Calculated properties

Ta4Ti3VFe4 (P2/m) by DFT-r2SCAN (remark: doubtful) => magnetization M 0.38 μB/atom
Ga6AlAs4Sb3 (P1), neutral As-on-Sb antisite (As_Sb) (site 3 of 3), 28-site supercell by DFT-r2SCAN => mean radial displacement of the defect's first coordination shell (positive outward) -0.132 Å, displacement d_max of the most displaced host atom 0.151 Å
BaPdO3 (C2/m), (100) face, thickness t = 9.7 Å by DFT-HSE06 => valence band maximum below the vacuum level 4.89 eV
Cs2MoOBr5 (I4mm), (100) face, thickness t = 3.7 Å by DFT-r2SCAN => electron affinity (EA) 4.24 eV
ordered Cd0.75Hg0.25Se (Cm) by DFT-HSE06 => computed Eg 0.86 eV
ordered KAl0.5Ga0.5Se2 (C2) by AM05 => ΔHf -1.01 eV per atom
Ti3MoC4 (I4/mmm), (100) face, thickness t = 6.4 Å by DFT-HSE06 => density of states within about 0.2 eV of the Fermi energy 0.162 states/eV per atom
ScTiPd6 (P4/mmm), neutral Pd-on-Ti antisite (Pd_Ti), 32-site supercell by DFT-PBEsol (remark: doubtful) => density of states within about 0.4 eV of the Fermi energy 0.768 states/eV per atom
La3ZnN (R-3c), (11-20) surface, 10.6 Å film by DFT-r2SCAN => vacuum work function 2.18 eV
TaW3N4 (P-6m2), (11-20) face, thickness t = 4.3 Å by DFT-PBEsol => γ_surf 2.50 J m⁻²
K2MgC2O6 (R-3m), B substituting for C (B_C), 1-in-8 replacement by PET-OMat-S (machine-learned potential) => substitution energy E_sub -1.24 eV
Mg5Rh4Ga2 (P-1), (001) face, thickness t = 7.5 Å by DFT-HSE06 (remark: doubtful: it includes the strain energy of another functional's geometry) => γ_surf 1.63 J m⁻²
HfMoN2 (Pnma), (100) face, thickness t = 8.1 Å by BLYP (remark: doubtful: it includes the strain energy of another functional's geometry) => γ_surf 2.54 J m⁻²
Cr2Ir (Fd-3m) by vdW-DF-cx => density of states within about 0.4 eV of the Fermi energy 0.829 states/eV per atom
Ca2AgN (Cmcm) by DFT-PBEsol => ΔHf -0.66 eV per atom
LiCl2 (P-1), (100) surface, 17.5 Å film by HISS => computed min. direct gap 5.084 eV
alpha-Co2Si, (110) face, thickness t = 5.8 Å by DFT-r2SCAN => γ_surf 2.25 J m⁻²
Cs2IrPdO6 (P-3m1), neutral O-site vacancy (V_O), 30-site supercell by DFT-r2SCAN (remark: not the ground state) => total spin moment per cell 7 Bohr magnetons, maximum local spin moment 1.226 Bohr magnetons
Ba3Au4In2 (C2/m) by TM (remark: doubtful: it includes the strain energy of another functional's geometry) => ΔHf -0.52 eV per atom
Sc2PdAg (P4/mmm) by DFT-PBEsol => incompressibility 105 GPa
Cd5ZnS4TeSe (Pm) by MVS => computed Eg 1.50 eV
YFe2Ge2 (I4/mmm) by v2-sregTM => computed Eg 0.00 eV; vs experimental value: band gap 0 eV (a metal, no gap)
Cu2CdSnTe4 (I-42m), Ir substituting for Cd, 1 in 4 by DFT-HSE06 (remark: doubtful: it includes the strain energy of another functional's geometry) => substitution energy E_sub 2.58 eV
CuBiO2 (P-1), Zn substituting for Cu (Zn_Cu) (site 2 of 2), 1-in-6 replacement by DFT-r2SCAN => substitution energy E_sub 0.44 eV
Ge10Si5C (P1), neutral Ge vacancy (site 5 of 10), 32-atom cell, from the pure elements by r²SCAN+D3(BJ) => defect formation enthalpy ΔHf 2.64 eV
Hf2VS6 (R-3), 2D sheet, N = 2 layers by rVV10 => vacuum work function 6.06 eV
SrCuZnGe2 (P4/nmm), (100) face, thickness t = 4.3 Å by DFT (LDA) (remark: doubtful) => vacuum work function 3.65 eV
MgMnSi (P4/nmm), (100) face, thickness t = 9.5 Å by HSEsol (remark: doubtful) => vacuum work function 4.08 eV
L21 FeCo2Ga, Pb substituting for Co (Pb_Co), 1-in-16 replacement by DFT-PBEsol => density of states within about 0.4 eV of the Fermi energy 0.648 states/eV per atom, spin polarization near EF -38.36 %, total spin moment per cell 40.3 Bohr magnetons, maximum local spin moment 2.811 Bohr magnetons
Zr3In (P63/mmc), Cd substituting for In (site 2 of 2), 1 in 8 by r²SCAN+SOC => density of states within about 0.4 eV of the Fermi energy 0.928 states/eV per atom
Zr2TaSe5Te (P1), neutral Ta self-interstitial (Ta_i), 36-atom simulation cell, with respect to the elemental phases by HSE06+D3(BJ) (remark: doubtful: it includes the strain energy of another functional's geometry) => defect formation enthalpy ΔHf 0.21 eV
GaAl5Sb6 (R3), neutral Sb-on-Ga antisite (Sb_Ga), 48-atom simulation cell, with respect to the elemental phases by PET-OMAD-S+D3(BJ) (machine-learned potential) => defect formation enthalpy ΔHf 1.11 eV